Formula; Space group; Functional; Atomic volume [Å^3/atom]; measured
Ba4Cu2O7; P21/c; DFT (r2SCAN); 16.0; -
LaNdZr2O7; Imma; DFT (r2SCAN); 14.2; -
AmLa₄N₅; I4; DFT (r2SCAN); 18.2; -
Ag₂BaAs₂; P4/mmm; DFT (r2SCAN); 23.8; Ag2BaAs2 (I4/mmm): volume 23.02 Å³/atom (295 K, diffraction)
PaCeSr₂As₄; P2/m; r2SCAN+rVV10; 28.4; -
Zn₆CuRhBa₂; Fm3̄m; DFT (r2SCAN); 22.3; -
Tb₃PmLi₄Te₈; R3̄m; r2SCAN+rVV10; 28.8; -
RuSc₂Na₂O₆; C2/m; DFT (r2SCAN); 12.4; -
Zr3InN; P-1; DFT (r2SCAN); 18.6; -
C₁₄H₁₃NOS; P2₁; r2SCAN+rVV10; 9.1; -
Sr5La6Nb4O24; C2/c; DFT (r2SCAN); 14.4; -
C₁₂H₁₈F₄O₆; P2₁2₁2; r2SCAN+rVV10; 8.8; -
ErNa₃Cl₆; P2₁/c; r2SCAN+rVV10; 24.0; volume 25.21 Å³/atom (diffraction)
AuRbH; Cmmm; r2SCAN+rVV10; 23.6; -
Co₃ScB; Pm3̄m; DFT (r2SCAN); 11.4; -
AlNi₃La₃; Cmcm; DFT (r2SCAN); 21.5; -